{"compound": "Ca2CoNi3P4", "space_group": "P-4m2", "system": "neutral Ca-on-Co antisite, 40-atom cell", "method": "HSE06 hybrid DFT", "maximum local spin moment [μ_B]": 1.802}
{"compound": "(100) TiSrN₂ surface", "space_group": "P4/nmm", "system": "9.6 Å film", "method": "vdW-DF3-opt2", "computed energy gap [eV]": 1.4, "experiment": "bulk TiSrN2 (P4/nmm): band gap 1.63 eV (polycrystal, optical absorption edge)"}
{"compound": "BiSc₃Te₂", "space_group": "I4/mmm", "method": "PET-OMAD-S (machine-learned potential)", "remark": "without LO-TO splitting", "highest-frequency Γ mode without LO–TO splitting [cm^-1]": 223}
{"compound": "Ta₄N₃", "space_group": "Fmmm", "method": "vdW-DF-cx", "computed energy gap [eV]": 0.0}
{"compound": "germanium disulphide (GeS₂)", "space_group": "Fdd2", "system": "(100) slab, 11.9 Å film", "method": "BEEF-vdW", "remark": "doubtful: the cells may differ in a second way, such as a distortion that only some of them made, so their differences needn't come from the stated change", "computed smallest valence-to-conduction band gap at the same k-point [eV]": 1.804}
{"compound": "MgF2", "system": "(110) film, about 10 Å thick, with H for the outermost F", "method": "DFT-LDA", "valence band maximum below the vacuum level [eV]": 5.9}
{"compound": "Zn₂Ni₃W", "space_group": "P4/mmm", "method": "MACE-MPA-0 (machine-learned potential)", "bulk modulus K [GPa]": 173}
{"compound": "(001) Ag₂ClF₂ surface", "space_group": "Fddd", "system": "9.5 Å film", "method": "optB88-vdW", "density of states within about 0.2 eV of the Fermi energy [states/eV per atom]": 0.652}
{"compound": "Be3Nb", "space_group": "R-3m", "method": "GGA-PBEsol", "density of states within about 0.4 eV of the Fermi energy [states/eV per atom]": 0.332}
{"compound": "LaY3Lu4O12", "space_group": "Pm", "method": "HSEsol", "computed energy gap [eV]": 6.2}
{"compound": "(112̄0) CsO₃Br surface", "space_group": "R3m", "system": "16.1 Å film", "method": "MS1", "remark": "doubtful: it includes the strain energy of another functional's geometry", "surface energy [J/m2]": 0.2}
{"compound": "HfTaSe", "space_group": "P4/nmm", "method": "r2SCAN+D3(BJ)", "formation energy per atom [eV per atom]": -0.9}
{"compound": "ReAgKCl₆", "space_group": "P312", "method": "HSE06 hybrid DFT", "formation energy per atom [eV per atom]": -1.0}
{"compound": "BiAs₃S₆", "space_group": "P2₁/m", "system": "Sb substitutional on S (SbS) (site 1 of 6), 1 in 24", "method": "vdW-DF-cx", "remark": "doubtful: it includes the strain energy of another functional's geometry", "ΔE_sub [eV]": 1.2}
{"compound": "Cu₅AgCo", "space_group": "I4mm", "system": "neutral Ag vacancy (VAg), 35-atom cell", "method": "r2SCAN meta-GGA", "remark": "doubtful: the cells may be in different spin or electronic states, so their differences needn't come from the stated change", "density of states within about 0.4 eV of the Fermi energy [states/eV per atom]": 0.405, "spin polarisation near the Fermi level [%]": -33.48, "total magnetic moment per cell [μ_B]": 9.318, "maximum local spin moment [μ_B]": 2.004}
{"compound": "(010) GdO₂ surface", "space_group": "C2/m", "system": "7.8 Å film", "method": "HSE06 hybrid DFT", "remark": "doubtful: it includes the strain energy of another functional's geometry", "surface energy [J/m2]": 1.2}
{"compound": "Sb2SSeTe", "system": "sheet", "method": "HSE06 hybrid DFT", "remark": "doubtful: the cell's symmetry or starting geometry may have kept it from a lower structure", "valence band maximum below the vacuum level [eV]": 5.8}
{"compound": "Ti8In", "space_group": "I4/mmm", "system": "(001) surface, 5.9 Å film", "method": "vdW-DF-C09", "density of states within about 0.2 eV of the Fermi energy [states/eV per atom]": 1.264}
{"compound": "PtTeCl₂", "space_group": "P1̄", "system": "isolated sheet, 1 layer", "method": "vdW-DF-cx", "conduction band minimum below the vacuum level [eV]": 5.4}
{"compound": "Mn2FeGa", "space_group": "F-43m", "system": "(110) surface, 8.0 Å film", "method": "GGA-PBEsol", "remark": "doubtful", "electron work function [eV]": 4.9}
{"compound": "CaRh2", "space_group": "Fd-3m", "system": "neutral Ca vacancy, 24-atom cell", "method": "r2SCAN meta-GGA", "remark": "doubtful: the average over energy may be far from the value at the Fermi level itself, and can even change the other way", "density of states within about 0.4 eV of the Fermi energy [states/eV per atom]": 1.080}
{"compound": "Zr₃GeSi", "space_group": "C2/m", "system": "neutral Zr vacancy (VZr) (next to 4 Ge and 2 Si), 30-atom cell", "method": "HSE06 hybrid DFT", "density of states within about 0.4 eV of the Fermi energy [states/eV per atom]": 0.568}
{"compound": "Rh2PdZn3", "space_group": "P4/mmm", "method": "PET-MAD-S 1.6 (machine-learned potential)", "bulk modulus K [GPa]": 157}
{"compound": "Na₄Ag₂SbBi", "space_group": "Amm2", "method": "HSE06 hybrid DFT", "formation energy per atom [eV per atom]": -0.4}
{"compound": "HgNaRb₂F₆", "space_group": "I4/m", "system": "Cs substitutional on Rb (CsRb), 25% Cs", "method": "r2SCAN meta-GGA", "remark": "doubtful: the average over energy may be far from the value at the Fermi level itself, and can even change the other way", "density of states within about 0.4 eV of the Fermi energy [states/eV per atom]": 0.479}
{"compound": "SnAt2", "space_group": "P63mc", "system": "sheet, 3 layers", "method": "HSE06 hybrid DFT", "computed energy gap [eV]": 1.8}
{"compound": "AlB2-type ZrB2", "space_group": "P6/mmm", "system": "(10-11) surface, 10.8 Å film", "method": "HSE06 hybrid DFT", "density of states within about 0.2 eV of the Fermi energy [states/eV per atom]": 0.223}
{"compound": "BiCsSSe", "space_group": "R3m", "method": "GGA-PBEsol", "bulk modulus K [GPa]": 38}
{"compound": "Ni₁₀Pd₂Pt₂CoMn", "space_group": "I4/mmm", "method": "r2SCAN meta-GGA", "density of states within about 0.4 eV of the Fermi energy [states/eV per atom]": 0.939, "spin polarisation near the Fermi level [%]": -59.50, "maximum local spin moment [μ_B]": 3.724, "E_mix (ref. CoPtPdNi₅ and MnPtPdNi₅, both P4/mmm) [meV atom⁻¹]": -4.975}
{"compound": "(101̄0) AlY₆Te₂ surface", "space_group": "P6̄2m", "system": "14.2 Å film", "method": "HSE06 hybrid DFT", "computed energy gap [eV]": 0.0}
{"compound": "Pd₂Mo₃N", "space_group": "P4₁32", "system": "C substitutional on N (CN), 1 in 4", "method": "r2SCAN+D3(BJ)", "ΔE_sub [eV]": 1.1}
{"compound": "Sn₂Mo₃V₃", "space_group": "R32", "system": "neutral Mo-on-Sn antisite defect (Mo_Sn), 32-atom cell", "method": "r2SCAN meta-GGA", "average nearest-neighbor outward relaxation at the defect site [Å]": -0.045, "maximum displacement of a host atom from its unrelaxed position [Å]": 0.080}